Calculated properties

SevenNet-l3i5 (machine-learned potential) predicts that trigonal TaWC2 (P-3m1, no. 164) has a formation energy of 0.0 eV per atom. LDA (VWN) gives monoclinic Ta2WPtSi4 (Pm, no. 6) (+1.5% uniaxial strain along [010]) a density of states within about 0.2 eV of the Fermi level of 0.596 states/eV per atom. PW91 predicts that BiNb2Ge2Sb (P4mm) (+1.6% biaxial strain in the (100) plane) has a density of states within about 0.2 eV of the Fermi level of 0.302 states/eV per atom. HSE06@PBE gives MgCdS2 (R3m) (-3% biaxial strain in the (10-10) plane) a calculated smallest direct gap of 2.842 eV. DFT-PBE gives orthorhombic In6SbBi5 (Pmm2, no. 25) (+2% biaxial strain in the (001) plane, other dimensions held) an energy relative to the unstrained cell of 6.645 meV/atom and a mean in-plane stress, positive in tension of 1.672 GPa. DFT-r2SCAN gives a two-dimensional (2D) nanosheet of Bi2SSeTe (remark: doubtful) an electron affinity of 4.6 eV. DFT-PBE gives monoclinic PtCo3GeSi3 (Pm, no. 6) (+2.4% biaxial strain in the (001) plane, other dimensions held) a mean distance to the nearest neighbour of 2.344 Å, a shortest distance from Ge to its first shell of neighbours of 2.388 Å and a longest distance from Ge to its first shell of neighbours of 2.870 Å. DFT (LDA) predicts that CaZnGeAs2 (P-6m2) has a volume of 23 Å³ per atom. MEAM (force field) predicts that NiFe (C2/m) (+3% uniaxial strain along [010], other dimensions held) has an energy relative to the unstrained cell of 8.684 meV/atom and a uniaxial stress, positive in tension of 7.654 GPa. HSE06@PBE predicts that orthorhombic NaTaO3 (Cmcm, no. 63) has a calculated band gap of 5.7 eV. As measured, NaTaO3 (perovskite) has a band gap of 4.0 eV (approximate value). DFT-r2SCAN predicts that 10H-SiC (P3m1, no. 156) (+2% uniaxial strain along [1-100]) has a hole mass (harmonic mean over directions) of 0.613 m_e, an energy relative to the unstrained cell of 6.261 meV/atom and a uniaxial stress, positive in tension of 9.743 GPa. In the lab, unstrained SiC (phase not stated) shows a hole mass of 1 m_e (mean value). DFT-PBEsol predicts that cubic perovskite BaZrO3 (+2.4% uniaxial strain along [001]) has a volume of 15 Å³ per atom. In experiments on unstrained BaZrO3 (Pm-3m), the volume is 14.73 Å³/atom (diffraction). PET-OMAD-S (machine-learned potential) gives monoclinic GeSi2N4 (Pm, no. 6) (-1.5% biaxial strain in the (010) plane) an energy relative to the unstrained cell of 7.451 meV/atom and a mean in-plane stress, positive in tension of -7.254 GPa. PBE+SOC gives B2 OsSi (remark: doubtful) a density of states within about 0.2 eV of the Fermi level of 0.122 states/eV per atom. DFT-PBE predicts that monoclinic BaBiO3 (C2/m, no. 12) has a formation energy of -1.8 eV per atom. WC gives cubic YAu2Tl (Fm-3m, no. 225) (at 0.5 GPa) a density of states within about 0.2 eV of the Fermi level of 0.448 states/eV per atom and a mean Fermi velocity of 8.497 10⁵ m/s.